- Al1 F6 Li1 Zn1 (#149): r2SCAN+D3(BJ) (remark: doubtful: it includes the strain energy of another functional's geometry) E_form -3.27 eV/atom
- N4 Nb1 Sc2 Ta1 (#187), P-6m2 chemical order, 20% hetero-pairs: PET-OMAD-S (machine-learned potential) C44 148.2 GPa, Γ-point frequency of the computational cell's topmost phonon branch 670.4 cm⁻¹, ΔE relative to the P-6m2 ordered structure (40% unlike pairs) 170.7 meV atom⁻¹
- tetragonal BiOCl (#129): PBE+D3(BJ) V/N 18.7 Å³ per atom; vs measured: volume = 18.59 Å³/atom (diffraction)
- chalcopyrite ZnSnSb2, 2 GPa: r²SCAN relative volume variation -3.766 %
- Ba1 O2 Sr1 (#166), in the unit cell of BaHgO2: HSE06 calculated band gap Eg 0.00 eV
- Hf1 Ni1 Si4 (#13): PBEsol electronic density of states near the Fermi level (within about 0.4 eV) 0.316 states/eV per atom
- Cd1 Ge1 O4 Sn2 (#8): rev-vdW-DF2 calculated minimum direct band gap 0.727 eV
- GeInSbSe4 (I-4m2): LDA calculated band gap Eg 0.00 eV